Simulation summary

[DFT (PBEsol)] Pd4LaCaGe2 (11-20) (P-6m2), 6.5 Å thick: WF = 3.68 eV
[SCAN+rVV10] RuCs2Cl5Br (I4mm), neutral ruthenium vacancy defect, relative to the pure elements, supercell of 36 atoms (remark: doubtful: it includes the strain energy of another functional's geometry): defect formation energy = 3.86 eV
[DFT (PBEsol)] Ga2Ta4C (100) (Pbam), 7.2 Å thick: WF = 4.46 eV
[r²SCAN+SOC] hP16-tungsten triboride, substitutional oxygen impurity at the boron site, 1 out of 36: density of electronic states g(E) within roughly 0.4 eV on either side of the Fermi level = 0.131 states/eV per atom
[DFT (PBEsol)] Pt3In2 (P63/mmc), Na substituting for In (site 2 of 3), 1 in 16 (remark: doubtful): ΔE_sub = 1.73 eV
[DFT-LDA] TaSe2H (R3m), neutral tantalum vacancy defect, 28-atom supercell: calculated energy gap between occupied and unoccupied states = 0.000 eV
[hybrid DFT (HSE06)] Hf3N4 (Pnma): cell volume per atom = 12.1 Å³ per atom [observed: Hf3N4 (I-43d): volume = 10.75 Å³/atom (diffraction)]
[DFT (PBEsol)] URu2Si2 (I4/mmm), (100) surface, 8.2 Å film (remark: not the ground state): density of electronic states g(E) within roughly 0.2 eV on either side of the Fermi level = 1.668 states/eV per atom, spin polarization P close to the Fermi level = 57.19 %, highest spin moment of any atom = 1.787 μ_B